Calculated properties

With DFT (r2SCAN), we obtain for Cu2BiO3 (space group P21/c) an isotropic shear modulus μ (Hill approximation) of 23.20 GPa, a Young's modulus E in the Hill approximation of 64.30 GPa, a highest phonon frequency at q = 0 for the cell used in the calculation of 596.3 cm-1, a Poisson's ratio νH in the Hill approximation of 0.386, a longitudinal sound speed in the polycrystalline material of 3.980 km s⁻¹ and a vt (polycrystal) of 1.715 km s⁻¹.
With MACE-MPA-0 (machine-learned potential), we obtain for a (010)-oriented surface of BiNbO4 (space group C2/c) (film thickness 5.6 Å) a specific surface energy of 0.59 J/m2.
Calculations on a (10-11)-oriented surface of LaBiO3 (space group R-3) (film thickness 10.2 Å) with hybrid DFT (HSE06) yield an ionisation energy of 6.28 eV.
With HSE06+D3, we obtain for Zr3Pt2Se10 (space group C2/m) a calculated electronic band gap of 1.07 eV.
Calculations on Nb3Ru4Ga (space group R-3m) with BLYP yield an average DOS within approximately ±0.4 eV of the Fermi level of 1.041 states/eV per atom.
With DFT (PBEsol), we obtain for a (100)-oriented surface of CaAg2SnS4 (space group I-42m) (film thickness 9.2 Å) a specific surface energy of 0.66 J/m2.
With WC, we obtain for a (100)-oriented surface of Rb2PdH4 (space group P42/mnm) (film thickness 14.5 Å) a calculated Eg^dir of 2.967 eV.
Calculations on the point defect Nb(Pd) in Pd2In3 (space group P-3m1) (x_Nb = 5.56%) with r2SCAN-L yield an average DOS within approximately ±0.4 eV of the Fermi level of 0.349 states/eV per atom.
Calculations on a (100)-oriented surface of Sc4CNO2 (space group I4/mmm) (film thickness 11.2 Å) with vdW-DF-C09 yield an average DOS within approximately ±0.2 eV of the Fermi level of 0.163 states/eV per atom.
With hybrid DFT (HSE06), we obtain for KZrTe2 (space group R3m) (remark: doubtful: it includes the strain energy of another functional's geometry) a formation enthalpy of -1.11 eV per atom.
With DFT (PBEsol), we obtain for a (100)-oriented surface of BiMnO3 (space group Pnma) (film thickness 8.4 Å) an electron affinity χ of 4.67 eV.
Experimentally, Bi1.5In0.5Se3 (alloy, R-3m) has a band gap of 0.6 eV (film, optical). With DFT (PBEsol), we obtain for Bi3InSe6 (space group Cmc21) a calculated electronic band gap of 0.85 eV.
Calculations on the (110) surface of LaYPdCu (space group F-43m) (7.5 Å film) with optPBE-vdW (remark: doubtful: it includes the strain energy of another functional's geometry) yield a specific surface energy of 0.98 J/m2.
With DFT (r2SCAN), we obtain for the (11-20) surface of NiTe (space group R3m) (5.2 Å film) a nearest-neighbor distance averaged over all atoms of 2.459 angstrom, a distance between the top and bottom atomic planes of the slab of 3.744 angstrom and a minimum distance between any two atoms of 2.384 angstrom.
With hybrid DFT (HSE06), we obtain for the neutral point defect V(Zn) (site 2 of 5) in CdZn5S5Se (space group Cm) (36-atom simulation cell) (remark: doubtful: the run may have ended in a false, metastable or unconverged electronic or spin state) a calculated gap between the highest occupied and lowest unoccupied levels of 0.000 eV.
With DFT (r2SCAN), we obtain for the point defect Pt(Ir) in Mg6IrZn (space group I4/mmm) (x_Pt = 20%) a unit cell dimension a of 4.548 angstrom, a c-axis lattice parameter of 14.55 angstrom, an average distance from the impurity site to the 8 nearest atoms of 2.742 angstrom and a change in cell volume per atom of 0.638 %.